Computed values

With PET-OMAD-S (machine-learned potential), we obtain for zirconium (Fm-3m) a cell volume per atom of 22.2 Å³ per atom. Experimentally, Zr (Im-3m) has a volume of 23.72 Å³/atom (diffraction).
With PBEsol, we obtain for α-quartz silicon(IV) oxide (P3121) ((0001) biaxial strain, ε = +1.5%) a strain energy per atom of 0.798 meV atom⁻¹ and a ⟨σ∥⟩ (tension positive) of 1.047 GPa.
Calculations on AuInBi (P4/nmm) with PBEsol yield a lowest q = 0 optical phonon frequency ν_opt (minus sign if imaginary) of 46.96 1/cm.
With PBE, we obtain for gamma-TiAl (P4/mmm) a ρλ figure of merit for basal-plane transport of 8.258 10⁻¹⁶ Ω m² and a ρλ along the c-axis of 10.34 10⁻¹⁶ Ω m².
With PBEsol, we obtain for B1 caesium iodide a B0 of 10 GPa. In experiments on CsI (Pm-3m), the bulk modulus is 12.6 GPa (adiabatic).
Calculations on zinc tungsten oxide (P2/c) with r2SCAN yield a formation energy per atom of -2.15 eV per atom. Experimentally, ZnWO4 (P2/c) has a formation enthalpy of -1231 kJ/mol (298 K, Kubaschewski's thermochemical tables).
Calculations on NaCl-type rubidium iodide with PBE yield a B0 of 9 GPa. In the lab, it shows a bulk modulus of 11.1 GPa.
With PBE, we obtain for Mo1 O8 Sr2 W1 (I-4) a cell volume per atom of 15.2 Å³ per atom.
Calculations on Ga1 H1 Sn1 Sr1 (P3m1) (under uniaxial strain of +3% in the [0001] direction) with PBEsol yield a c33 of 49.97 GPa, a c44 of 28.36 GPa, a strain energy per atom of 2.715 meV atom⁻¹, an applied uniaxial stress (σ > 0 for tension) of 1.389 GPa, a polycrystalline Poisson's ratio ν (Hill average) of 0.197 and a speed of sound (longitudinal, polycrystalline) of 3.959 km/s.
Calculations on Be1 Cu1 S2 (P-4m2) with PBEsol yield a B0 of 94 GPa.
Calculations on Mg1 Se3 Zn2 (I-4m2) with PET-OMat-S (machine-learned potential) yield a polycrystalline shear modulus in the Voigt-Reuss-Hill approximation of 22.89 GPa, a polycrystalline Young's modulus (Hill) of 59.83 GPa, a c11 of 88.97 GPa, a c12 of 23.70 GPa, a c13 of 41.88 GPa and a c33 of 72.22 GPa.
Calculations on LiI (P63mc) with PBEsol (remark: doubtful) yield a linear expansion coefficient α∥c at 300 K of 11.52 ppm/K. As measured, LiI (Fm-3m) has a linear thermal expansion coefficient of 59 10⁻⁶/K (295 K, compiled room-temperature measurements).
Calculations on antiperovskite Ca3NBi with PET-OMAD-S (machine-learned potential) yield a polycrystalline shear modulus in the Voigt-Reuss-Hill approximation of 51.31 GPa, a polycrystalline Young's modulus (Hill) of 119.2 GPa, a c11 of 124.0 GPa, a c12 of 26.06 GPa, a c44 of 52.92 GPa and a polycrystalline Poisson's ratio ν (Hill average) of 0.162.
With PBEsol, we obtain for Nb1 Si4 Ta1 (P4/mmm) a ρλ along the c-axis of 15.61 10⁻¹⁶ Ω m² and a polycrystalline Poisson's ratio ν (Hill average) of 0.205.
With AM05, we obtain for C1 N2 Nb1 Zr2 (I4mm) a mean density of states in a window of roughly ±0.2 eV centred on EF of 0.300 states/eV per atom.
With PET-OMat-S (machine-learned potential), we obtain for B1 Ga1 P3 Sb1 (P3m1) a cell volume per atom of 20.0 Å³ per atom.